DFT results

[r2SCAN+rVV10] Zr-Al compound Zr3Al (space group Pm-3m, #221): formation energy = -0.31 eV/atom
[r²SCAN] CsCl-type PdSc: formation energy = -0.91 eV/atom [experiment: formation enthalpy = -179 kJ/mol]
[r2SCAN+D4] CsLu7Se11 (cesium lutetium selenide) (space group Cmce, #64): formation energy = -2.09 eV/atom
[HSE06+D3] alpha-diplatinum silicide: formation energy = -0.85 eV/atom [experiment: formation enthalpy = -190 kJ/mol (298.15 K, calorimetry)]
[r2SCAN+D4] USi3 (uranium trisilicide) (space group Pm-3m, #221): formation energy = -0.34 eV/atom [experiment: formation enthalpy = -130.5 kJ/mol (cubic, 298 K)]
[r²SCAN] Ca4PrO(BO3)3 (praseodymium calcium oxyborate) (space group Cm, #8): formation energy = -3.20 eV/atom
[DFT-LDA] EuGa2Se4 (europium gallium selenide) (space group Fddd, #70): formation energy = -1.02 eV/atom
[r2SCAN0] CuNb3O8 (space group P21/c): formation energy = -2.62 eV/atom